{"compound": "orthorhombic Ga2Se3", "method": "vdW-DF-cx", "mass per unit volume [g cm⁻³]": 5.09, "energy relative to competing phases [meV atom⁻¹]": 9}
{"compound": "tetragonal Os2 Ru1 Sn1 Ta2 Ti1 W3", "space_group": "P4/nmm", "method": "DFT-r2SCAN", "magnetization M [μB/atom]": 0.00}
{"compound": "monoclinic N1 O3 S4 Ta1 Zr3", "space_group": "C2/m", "method": "r2SCAN with the gap of HSE06, with independent particles", "max. principal RI (λ = 532 nm)": 3.09}
{"compound": "triclinic Br6 H8 Mg2 O8 Zn3", "space_group": "P-1", "method": "r2SCAN+rVV10 with independent particles and HSE06's gap, at 589 nm", "birefringence Δn at 589 nm for a photon energy below the direct gap": 2.446, "real part of the refractive index at 589 nm (provided the direct gap exceeds the photon energy)": 2.76}
{"compound": "trigonal ordered Mg0.2Zn0.8Te", "space_group": "P3m1", "method": "DFT-HSE06", "calculated E_g^dir [eV]": 2.29}
{"compound": "BeGaAsTe", "space_group": "P3m1", "method": "r2SCAN+rVV10", "average volume per atom [Å³/atom]": 22.5}
{"compound": "CsI2Cl", "space_group": "P63/mmc", "method": "HSE06+D3", "magnetization M [μB/atom]": 0.00}
{"compound": "cubic ordered W0.5Mo0.5Tc", "space_group": "Fm-3m", "system": "(210) slab", "method": "DFT-r2SCAN", "surface energy σ [J m-2]": 3.07}
{"compound": "Hf3MoAl2", "space_group": "P-3m1", "system": "(11-20) surface", "method": "DFT-r2SCAN", "work function [eV]": 4.41}
{"compound": "monoclinic Cd1 Mg2 O8 V2", "space_group": "P21/c", "method": "r2SCANh", "magnetization M [μB/atom]": 0.00}
{"compound": "orthorhombic Ba3 Pd2 S1", "space_group": "Cmmm", "system": "temperature: 300", "method": "Boltzmann equation in r2SCAN", "remark": "without scattering by electrons; metallic, and in good metals electrons carry most of the heat; the lattice part leaves out scattering by electrons, so may be too high", "Tr(κ_L)/3 at 300 K from DFT (r2SCAN) and the Boltzmann transport equation [W/mK]": 0.93, "r2SCAN BTE phonon thermal conductivity κ_ph in the direction of poorest heat conduction at 300 K [W/mK]": 0.56, "highest-to-lowest directional ratio of lattice thermal conductivity κ_l at 300 K obtained by solving the BTE with r2SCAN force constants": 2.01}
{"compound": "monoclinic Br5 Te2 Zr1", "space_group": "C2/m", "method": "r2SCAN+rVV10", "E_f [eV/atom]": -1.05}
{"compound": "trigonal O6 Sb2 Zn1", "space_group": "P-31m", "system": "temperature: 300", "method": "Boltzmann equation in PET-MAD, on a structure that the potential relaxed and DFT didn't", "coherence (tunnelling) conductivity normalised to total κ_L at 300 K (BTE, MLIP force constants) [%]": 4.71, "four-phonon scattering fraction for heat-carrying phonons at 300 K (BTE, MLIP) [%]": 11.9, "Λ_50 at 300 K (phonon BTE, MLIP) [nm]": 21.3, "κ_lat (a axis, 300 K, MLIP-BTE) [W/mK]": 8.28, "lattice thermal conductivity κ_b at 300 K from BTE calculations with an ML potential [W/mK]": 8.28, "κ_L along c at 300 K (MLIP-BTE) [W/mK]": 4.65}
{"compound": "orthorhombic O4 Sc3", "space_group": "Cmmm", "method": "DFT-PBEsol", "bulk modulus B [GPa]": 147}
{"compound": "rhombohedral Al2 Ca1 N4 Ti1", "space_group": "R-3m", "method": "DFT-HSE06", "calculated E_g^dir [eV]": 2.67, "mass per unit volume [g cm⁻³]": 3.71, "energy relative to competing phases [meV atom⁻¹]": 191}
{"compound": "ZnCoS2", "space_group": "P-4m2", "method": "r2SCAN+rVV10", "mass per unit volume [g cm⁻³]": 4.22, "energy relative to competing phases [meV atom⁻¹]": 14, "cohesive energy per atom [eV/atom]": 3.93}
{"compound": "orthorhombic N3 Th2 V1", "space_group": "Immm", "method": "DFT-r2SCAN", "average volume per atom [Å³/atom]": 14.8}
{"compound": "pilsenite (Bi4Te3)", "space_group": "R-3m", "method": "HSE06, intrinsic part, bands filled at 300 K", "HSE06 SHC [ħ/e S/cm]": 541, "SHC for spin along the spin-current direction (HSE06) [ħ/e S/cm]": 237}
{"compound": "rhombohedral Al1 H1 O2", "space_group": "R3m", "method": "DFT-PBEsol", "largest e_33 over all crystal orientations [C m⁻²]": 5.36, "maximum longitudinal piezoelectric strain coefficient [pC/N]": 18.8, "largest g_33 over all crystal orientations [mV m/N]": 80.5, "largest shear component of the piezoelectric tensor d_ij [pC/N]": 13.2, "hydrostatic piezoelectric strain constant [pC/N]": 21.6, "maximum thickness-mode coupling k_t² for longitudinal bulk acoustic waves [%]": 44.0}
{"compound": "trigonal Al3 Co2 Mn5 V2", "space_group": "P-3m1", "system": "(10-13) slab", "method": "DFT-r2SCAN", "surface energy σ [J m-2]": 2.17}
{"compound": "hexagonal Ac1 In1 Zn1", "space_group": "P63mc", "system": "(0001) slab", "method": "r2SCAN+rVV10", "surface energy σ [J m-2]": 1.18}
{"compound": "LiCuO2", "space_group": "C2/m", "method": "r2SCAN+U", "average volume per atom [Å³/atom]": 9.3}
{"compound": "CaHgTi2O6", "space_group": "Pmn21", "method": "DFT-r2SCAN", "bulk modulus B [GPa]": 132}
{"compound": "orthorhombic O6 Sn2 Zr1", "space_group": "Pbcn", "system": "(311) slab", "method": "DFT-r2SCAN", "ionization potential (IP) [eV]": 6.96}
{"compound": "BeSiN2", "space_group": "P-4m2", "method": "DFT-HSE06", "calculated E_g^dir [eV]": 4.92, "mass per unit volume [g cm⁻³]": 3.29, "energy relative to competing phases [meV atom⁻¹]": 10, "lab value": "BeSiN2 (wurtzite, P63mc): density = 3.24 g/cm³ (X-ray density)"}
{"compound": "rhombohedral Bi4 Cu1 Ir7 Se8 Sn1 Te3", "space_group": "R3", "method": "DFT-r2SCAN", "mass per unit volume [g cm⁻³]": 11.10, "energy relative to competing phases [meV atom⁻¹]": 28, "cohesive energy per atom [eV/atom]": 4.22}
{"compound": "tetragonal Na3PS4", "space_group": "P-421c", "method": "r2SCAN+rVV10", "average volume per atom [Å³/atom]": 20.8, "lab value": "volume = 21.44 Å³/atom (300 K, diffraction)"}
{"compound": "triclinic Cd5 Li6 Sb4 Sn1", "space_group": "P1", "method": "r2SCAN+rVV10", "bulk modulus B [GPa]": 43}
{"compound": "monoclinic As2 Se1 Te2", "space_group": "P21/c", "method": "r2SCAN+rVV10", "average volume per atom [Å³/atom]": 29.0}
{"compound": "InSn4Sb7", "space_group": "P-3m1", "method": "r2SCAN+rVV10, from the optical spectrum", "Drude plasma frequency [eV]": 4.63}
{"compound": "rutile-type ZrO2", "method": "DFT-HSE06", "calculated bandgap [eV]": 5.25, "lab value": "ZrO2 (phase not stated): band gap = 5.8 eV (gate oxide)"}
{"compound": "trigonal Cs2 Ga4 Hf4 Lu4 O21", "space_group": "P3", "method": "r2SCANh", "magnetization M [μB/atom]": 0.00}